Simulation summary

We ran GFN1-xTB (tight binding) on cubic indium phosphide (F-43m) (+2.4% biaxial strain in the (001) plane) and found that its average volume per atom is 27 Å^3/atom. When unstrained InP (F-43m) is measured, the volume is 25.03 Å³/atom (diffraction).
When cubic cerium(III) vanadium(III) oxide (Pm-3m) is calculated with PBEsol, the average volume per atom is 11 Å^3/atom. In the lab, it shows a volume of 11.86 Å³/atom (diffraction).
When monoclinic Sc<sub>3</sub>YGaN<sub>5</sub> (Cm) is calculated with PET-OMat-S (machine-learned potential), the average volume per atom is 12 Å^3/atom.
We ran PET-OMAD-S (machine-learned potential) on K4Br3Cl (Pm-3m) and found that its average volume per atom is 34 Å^3/atom.
We ran SevenNet-0 (machine-learned potential) on trigonal SnZn<sub>3</sub>O<sub>4</sub> (P3m1) and found that its average volume per atom is 14 Å^3/atom.
We ran LDA on monoclinic triiron tetraselenide (C2/m) (spins alternating (010) planes) and found that its average volume per atom is 15 Å^3/atom. Measurements on Fe3Se4 (C2/m) find a volume of 17.70 Å³/atom (diffraction).
When trigonal Te (P3121) (+1% biaxial strain in the (0001) plane) is calculated with PET-OMat-S (machine-learned potential), the average volume per atom is 36 Å^3/atom. When unstrained Te (P3121) is measured, the volume is 33.99 Å³/atom (diffraction).
When tetragonal SnHfGe<sub>2</sub> (P-4m2) is calculated with LAK, the average volume per atom is 31 Å^3/atom.
When trigonal Al<sub>6</sub>PAs<sub>5</sub> (P3m1) is calculated with MACE-MPA-0 (machine-learned potential), the average volume per atom is 23 Å^3/atom.
When orthorhombic SnSi<sub>3</sub>O<sub>8</sub> (Cmmm) (+1% biaxial strain in the (001) plane) is calculated with PBE, the average volume per atom is 9 Å^3/atom.
We ran PET-OMat-S (machine-learned potential) on orthorhombic RuCoNiSi<sub>6</sub> (Imm2) (-0.5% biaxial strain in the (001) plane) and found that its average volume per atom is 14 Å^3/atom.
We ran PET-OMat-S (machine-learned potential) on orthorhombic TaNbAsP (Imm2) (+1% uniaxial strain along [100]) and found that its average volume per atom is 17 Å^3/atom.
When rhombohedral Li<sub>2</sub>RhPtGa<sub>4</sub> (R-3m) (+2% biaxial strain in the (0001) plane) is calculated with r2SCAN, the average volume per atom is 14 Å^3/atom.
When Hf2Zr5CN6 (Cm) (+1.2% biaxial strain in the (001) plane) is calculated with PBEsol, the average volume per atom is 12 Å^3/atom.
We ran r2SCAN+rVV10 on monoclinic Sc<sub>2</sub>GeSiO<sub>7</sub> (Cm) (+1.6% biaxial strain in the (001) plane) and found that its average volume per atom is 12 Å^3/atom.
When CdSiAs2 (R3m) is calculated with PET-MAD-S 1.6 (machine-learned potential), the average volume per atom is 25 Å^3/atom.
When Si5C3 (P-43m) is calculated with PET-MAD-S 1.6 (machine-learned potential), the average volume per atom is 12 Å^3/atom.
We ran PBEsol on tetragonal SrAl<sub>2</sub>SnO<sub>6</sub> (I-42m) and found that its average volume per atom is 10 Å^3/atom.
We ran PET-OMAD-S (machine-learned potential) on tetragonal Ga<sub>2</sub>PSb (P-4m2) (+2% biaxial strain in the (001) plane) and found that its average volume per atom is 24 Å^3/atom.
When hexagonal Rh<sub>5</sub>B<sub>4</sub> (P6<sub>3</sub>/mmc) (+2% uniaxial strain along [11-20]) is calculated with MACE-MPA-0 (machine-learned potential), the average volume per atom is 11 Å^3/atom. Experiment gives unstrained Rh5B4 (P63/mmc) a volume of 10.72 Å³/atom (diffraction).
We ran PET-OMat-S (machine-learned potential) on orthorhombic In<sub>4</sub>PAs<sub>2</sub>Sb (Amm2) and found that its average volume per atom is 31 Å^3/atom.
We ran MACE-MPA-0 (machine-learned potential) on rutile niobium dioxide (P4<sub>2</sub>/mnm) and found that its average volume per atom is 12 Å^3/atom. When NbO2 (I41/a) is measured, the volume is 11.72 Å³/atom (diffraction).
We ran PET-OMAD-S (machine-learned potential) on trigonal Zn<sub>8</sub>S<sub>7</sub>Se (P3m1) and found that its average volume per atom is 20 Å^3/atom.
We ran MEAM (force field) on monoclinic Mn<sub>3</sub>Co<sub>2</sub>Ni<sub>7</sub> (P2/m) and found that its average volume per atom is 11 Å^3/atom.